Computed values

At the DFT (r2SCAN) level, Cs2AgYCl6 [Fm-3m, #225] shows an average volume per atom of 30.7 Å³/atom.
At the DFT (r2SCAN) level, Na2HgO2 [I4/mmm, #139] shows an average volume per atom of 15.2 Å³/atom. Experiment gives it a volume of 15.58 Å³/atom (diffraction).
At the PET-OMAD-S (machine-learned potential) level, delafossite CuInO2 (under an applied pressure of 6 GPa) (remark: without LO-TO splitting) shows a highest Γ-point phonon frequency of 688 cm-1. Experiment gives CuInO2 (3-layer polytype, R-3m) at ambient pressure a highest zone-centre phonon of 678 cm⁻¹ (powder, Raman).
At the PET-OMAD-S (machine-learned potential) level, Al2PAs [R3m, #160] shows an arithmetic mean of the Voigt and Reuss shear moduli of 38.62 GPa, an E_VRH of 98.93 GPa, an elastic stiffness coefficient c11 of 135.1 GPa, an elastic stiffness coefficient c12 of 50.48 GPa, an elastic stiffness coefficient c13 of 40.78 GPa and an elastic stiffness coefficient c33 of 143.1 GPa.